Calculated properties

Formula  Space group  Case  Method  Remark  Result  expt.
W₉Tl₂Si₁₆  P1, no. 1  near configuration  SCAN+rVV10  -  theoretical HOMO-LUMO gap 0.000 eV  -
Co4Ni5  I4/mmm  (001) surface, 5.2 Å film  r²SCAN+rVV10  -  total magnetic moment per atom 1.30 μB/atom  -
K₂AgAuS₂(010) surface  C2/m, no. 12  12.6 Å thick  HISS  -  IP 5.51 eV  -
MgBeSi₂As₃P  P1, no. 1  -  PET-OMAD-S (machine-learned potential)  -  E_f -0.24 eV atom⁻¹  -
BaAg2SiSTe3  P1  -  SevenNet-0 (machine-learned potential)  -  E_f -0.66 eV atom⁻¹  -
Mg₃InO  Pm3̄m, no. 221  -  HSE12s  -  DOS within ~0.4 eV of EF 0.242 states/eV per atom  -
MnPt₂Se₆  -  neutral V_Se defect (next to 1 Mn and 2 Pt) in a sheet, 27-site supercell  HSE  -  theoretical largest gap near EF 0.411 eV; maximum local spin moment 4.049 μ_B  -
Ca2Pt3Sn  R-3m  Pd substituting for Pt, 1 in 12  MACE-MPA-0 (machine-learned potential)  -  ΔE_sub 0.19 eV  -
MgGa  P-6m2  -  GGA-PBEsol  -  V/N 19.2 A^3/atom  MgGa (I41/a): volume = 19.16 Å³/atom (diffraction)
Cs₂PbZn₂S₄(010) surface  C2/m, no. 12  6.1 Å thick  MACE-MPA-0 (machine-learned potential)  -  surface energy per unit area 0.39 J/m2  -
Sr3ZnTaNbO9  P3m1  -  mBJ  -  electron band mass 1.10 m_0  -
Fe₂Co₅Ge  Pbam, no. 55  -  HSE  -  DOS within ~0.4 eV of EF 0.329 states/eV per atom; spin polarisation near the Fermi level -33.77 %; maximum local spin moment 3.296 μ_B  -
VCr₅(010) surface  Cmmm, no. 65  12.0 Å thick  r²SCAN  -  surface energy per unit area 3.55 J/m2  -
Mg₄In₃(0001) surface  P6₃/m, no. 176  5.3 Å thick  HSE  -  DOS within ~0.2 eV of EF 0.465 states/eV per atom  -
CuPd₇Ag₁₀  P1̄, no. 2  near configuration  r²SCAN+SOC  doubtful: it includes the strain energy of another functional's geometry  pair interaction energy E_int (negative values indicate attraction) 0.068 eV  -
LaAuAl  Imm2  (100) surface, 4.6 Å film  HSE12s  doubtful: it includes the strain energy of another functional's geometry  surface energy per unit area 1.19 J/m2  -
AgCuTl2Cl6  I4/mmm  Pb substituting for Tl, 1 in 8  GGA-PBEsol  -  lattice constant a 6.880 Å; c-axis lattice parameter 9.757 Å; ⟨dNN⟩ (dopant site, 12-fold coordination) 3.303 Å; volume change per atom 0.158 %  -
Sc₆Co₃As₂P  C2, no. 5  -  BLYP  doubtful: it includes the strain energy of another functional's geometry  ΔE_mix vs. Amm2 Sc₂CoAs and Amm2 Sc₂CoP 2.974 meV atom⁻¹  -
Pt₅CdP  P4/mmm, no. 123  Ga_Cd defect, substituted fraction x = 1/4  MGGAC  -  DOS within ~0.4 eV of EF 0.338 states/eV per atom  -
Ti2TaFe  P4/mmm  (110) surface, 12.6 Å film  GGA-PBEsol  -  DOS within ~0.2 eV of EF 0.835 states/eV per atom  -
Sc4Rh2PdZn  R-3m  Ta substituting for Sc (next to 1 Pd, 4 Rh and 3 Zn), 1 in 16  GGA-PBEsol  -  DOS within ~0.4 eV of EF 0.651 states/eV per atom  -
In₂GaAs₃  R3, no. 146  Hf_In defect (site 2 of 2), substituted fraction x = 1/8  r²SCAN  -  ΔE_sub 0.44 eV  -
ScGa₂AlN₄  P4̄m2, no. 115  neutral V_Sc defect, 32-site supercell  r²SCAN  -  mean radial displacement of the defect's first coordination shell (positive outward) 0.346 Å; largest displacement of a host atom 0.353 Å  -
LiMnO2  Fddd  Ag substituting for Li, 1 in 8  r²SCAN  -  ΔE_sub 4.76 eV  -